Computed values

Ni2In-type strontium fluoride (#194), pressure: 12 GPa / DFT (r2SCAN) / volume per atom 12 Å³/atom; vs experimental value: SrF2 (Fm-3m) at ambient pressure: volume 16.26 Å³/atom (diffraction)
tetragonal Y3ZnGa2 (#139), I4/mmm ordering, 56% unlike pairs / DFT (r2SCAN) / volume per atom 23 Å³/atom
GePb6C6Sn (R3m) / DFT (r2SCAN) / volume per atom 20 Å³/atom
tetragonal ZrPd2Si3 (#139) / DFT (r2SCAN) / volume per atom 16 Å³/atom
β-zinc pyrovanadate / DFT (r2SCAN) / volume per atom 12 Å³/atom; vs experimental value: volume 12.71 Å³/atom (diffraction)
tetragonal SbB4N5 (#82) / SevenNet-l3i5 (machine-learned potential) / volume per atom 7 Å³/atom
MgHgGe2P4 (I-4) / hybrid DFT (HSE06) / volume per atom 22 Å³/atom
CeOF (P4/nmm) / vdW-DF2 / volume per atom 15 Å³/atom
monoclinic Ta2CoNiSi4 (#6) / hybrid DFT (HSE06) / volume per atom 13 Å³/atom
trigonal Ge2Bi2Te5, biaxially strained by -1.6% in the (0001) plane / rev-vdW-DF2 / volume per atom 31 Å³/atom
cubic La3GeN (#221) / PET-OMat-S (machine-learned potential) / volume per atom 25 Å³/atom
ZrW2MoSi4 (C2/m) / DFT (r2SCAN) / volume per atom 16 Å³/atom
tetragonal NiSiP2 (#115), biaxially strained by +0.5% in the (001) plane / DFT (r2SCAN) / volume per atom 17 Å³/atom
trigonal Cd2Hg2SeTe3 (#156) / hybrid DFT (HSE06) / volume per atom 34 Å³/atom
trigonal Ru7Rh2Ni (#156), biaxially strained by -4.5% in the (0001) plane / hybrid DFT (HSE06) / volume per atom 12 Å³/atom
trigonal Mo2CrS2Se4 (#156) / rVV10 (remark: not the ground state; doubtful) / volume per atom 20 Å³/atom